First-principles data

DFT (LDA) gives Cd$_{2}$HfO$_{6}$Sn (space group R3, No. 146) a volume of 12 Å³/atom.
DFT-r2SCAN gives Al$_{4}$O$_{7}$Sr (space group C2/c, No. 15) ((001) in-plane biaxial strain of -1%) a lowest optical phonon at the zone centre (negative if imaginary) of 97.22 cm⁻¹, a mean electronic relative permittivity of 2.666 and a long-wavelength refractive index (mean over directions) of 1.633. Measurements on unstrained Al4O7Sr (C2/c) find a refractive index of 1.614 (at 589 nm, least principal value).
DFT-PBEsol predicts that AlScZn$_{4}$ (space group F$\bar{4}$3m, No. 216) has a density of states within about 0.2 eV of the Fermi level of 0.487 states/eV per atom, an elastic constant C11 of 96.94 GPa, an elastic constant C12 of 81.80 GPa and an elastic constant C44 of -6.96 GPa.
DFT-r2SCAN predicts that A15 GeV$_{3}$ (space group Pm$\bar{3}$n, No. 223) (uniaxially strained by -1% along [001]) (remark: without LO-TO splitting) has a highest zone-center phonon of 289 cm-1.
DFT-PBEsol predicts that SbScZn$_{2}$ (space group I4/mmm, No. 139) (at the lattice parameters of ScAu$_{2}$Sb) has a resistivity times mean free path, ρλ (in the basal plane) of 9.906 10⁻¹⁶ Ω m² and a resistivity times mean free path, ρλ (along c) of 7.752 10⁻¹⁶ Ω m².
DFT-PBEsol predicts that MgO$_{5}$PbZr (space group P$\bar{1}$, No. 2) has a bulk modulus of 138 GPa.
MS2 predicts that CuPt$_{2}$Y (space group P4/mmm, No. 123) (at the lattice parameters of YPt$_{2}$Pd) has a density of states within about 0.2 eV of the Fermi level of 0.197 states/eV per atom and a mean Fermi velocity of 6.703 10⁵ m/s.
DFT-r2SCAN gives Zn3N2 (space group R-3c) a volume of 11 Å³/atom.
DFT-r2SCAN gives O$_{2}$Sr (space group Immm, No. 71) (uniaxially strained by -1% along [100]) a volume of 15 Å³/atom. Experimentally, unstrained O2Sr (I4/mmm) has a volume of 13.76 Å³/atom (diffraction).
DFT-HSE06 gives F$_{3}$FrK$_{2}$ (space group P$\bar{3}$m1, No. 164) (uniaxially strained by -1.2% along [0001]) a calculated smallest direct gap of 7.174 eV, an energy relative to the unstrained cell of 0.310 meV/atom and a uniaxial stress, positive in tension of -0.348 GPa.
DFT-r2SCAN gives CdMgSTe (space group Pmm2) (-0.75% biaxial strain in the (100) plane) a volume of 29 Å³/atom.
AM05 gives AlGa$_{2}$LaO$_{6}$ (space group R$\bar{3}$, No. 148) a volume of 13 Å³/atom.
MACE-MPA-0 (machine-learned potential) gives PtSbTe (space group Pmn2$_{1}$, No. 31) a bulk modulus of 86 GPa.
DFT (LDA) gives Al$_{2}$CoRh (space group Fm$\bar{3}$m, No. 225) a density of states within about 0.2 eV of the Fermi level of 0.379 states/eV per atom, a mean Fermi velocity of 3.996 10⁵ m/s, a shear modulus (Hill average) of 103.8 GPa, a Young's modulus (Hill average) of 268.0 GPa, an elastic constant C11 of 312.7 GPa and an elastic constant C12 of 164.8 GPa.
DFT-HSE06 gives Co$_{2}$Sn$_{2}$Sr (space group I4/mmm, No. 139) a lowest optical phonon at the zone centre (negative if imaginary) of 103.1 cm⁻¹.
DFT-HSE06 predicts that AsPTaV (space group Imm2, No. 44) (remark: doubtful: it includes the strain energy of another functional's geometry) has a formation energy of -0.8 eV/atom.
DFT-HSE06 predicts that Ga$_{6}$HfSc (space group P4/mmm, No. 123) has a calculated band gap of 0.0 eV.
rev-vdW-DF2+SOC predicts that Al$_{2}$HfMn$_{3}$ (space group P4/mmm, No. 123) has a density of states within about 0.2 eV of the Fermi level of 1.140 states/eV per atom and a largest orbital moment on one atom, in size of 0.055 μB.
PET-MAD-S 1.6 (machine-learned potential) gives As$_{3}$Ga$_{2}$In$_{2}$P (space group P3m1, No. 156) (2 GPa) (remark: without LO-TO splitting) a highest zone-center phonon of 335 cm-1.
SevenNet-0 (machine-learned potential) predicts that AgF$_{6}$GeTl (space group P312, No. 149) (biaxially strained by -4.5% in the (0001) plane, cell otherwise fixed) has an energy relative to the unstrained cell of 18.90 meV/atom and a mean in-plane stress, positive in tension of -3.878 GPa.
DFT-PBEsol predicts that Ni$_{2}$O$_{4}$Si (space group Fd$\bar{3}$m, No. 227) ((111) in-plane biaxial strain of +3%) has a largest spin moment on one atom of 1.582 μB, an energy relative to the unstrained cell of 16.70 meV/atom and a mean in-plane stress, positive in tension of 9.497 GPa. Experiment gives Ni2O4Si (Pnma) an ordered moment of 2.08 μB (for Ni, the larger of two sites' moments, at 2 K, by neutron diffraction, on a powder).
PET-MAD-S 1.6 (machine-learned potential) gives Nb$_{5}$Ta (space group C2/m, No. 12) (remark: without LO-TO splitting) a highest zone-center phonon of 174 cm-1.
DFT-HSE06 gives layered antiperovskite I$_{2}$Na$_{4}$O a calculated smallest direct gap of 3.678 eV.
DFT-HSE06 gives Ag$_{2}$GaSnSr (space group Imm2, No. 44) (remark: without LO-TO splitting) a highest zone-center phonon of 195 cm-1.
MACE-MPA-0+D3(BJ) (machine-learned potential) gives Ba$_{3}$OSi (space group Imma, No. 74) (4.5 GPa) a volume of 28 Å³/atom.
DFT-r2SCAN gives CdLiNaO$_{4}$Ti (space group I$\bar{4}$, No. 82) ((001) in-plane biaxial strain of -1.5%) a lattice constant a of 4.934 Å, a lattice constant c of 8.733 Å, a density of 3.972 g/cm³, a mean distance to the nearest neighbour of 1.947 Å, a shortest distance from Li to its first shell of neighbours of 1.998 Å and a longest distance from Li to its first shell of neighbours of 1.998 Å.
DFT-HSE06 gives AuCuNi$_{4}$Sn$_{2}$ (space group Amm2, No. 38) a density of states within about 0.2 eV of the Fermi level of 0.356 states/eV per atom.
DFT-r2SCAN gives Cu$_{2}$S$_{3}$Si (space group Cmc2$_{1}$, No. 36) (uniaxially strained by +2% along [100]) a longest distance from Si to its first shell of neighbours of 2.249 Å and a mean transverse strain of -0.549 %.
DFT-r2SCAN predicts that AsAuKRb (space group Amm2, No. 38) has a density of 5.254 g/cm³, a mean distance to the nearest neighbour of 2.975 Å, a lattice constant a of 6.397 Å, a lattice constant b of 10.23 Å, a lattice constant c of 7.661 Å and a shortest distance from Au to another atom of 2.501 Å.
DFT-PBEsol predicts that SnGe3C2 (space group P3m1) (at 2.5 GPa) has a lowest optical phonon at the zone centre (negative if imaginary) of 63.35 cm⁻¹.
DFT-r2SCAN gives CdKP (space group P6$_{3}$/mmc, No. 194) (remark: without LO-TO splitting) a highest zone-center phonon of 276 cm-1.
DD-r2SCANH predicts that diamond (C) ([111] axis strained by +2.4%, remaining dimensions unchanged) has a calculated smallest direct gap of 6.601 eV. As measured, unstrained C (diamond, Fd-3m) has a smallest direct gap of 7.3 eV (298 K).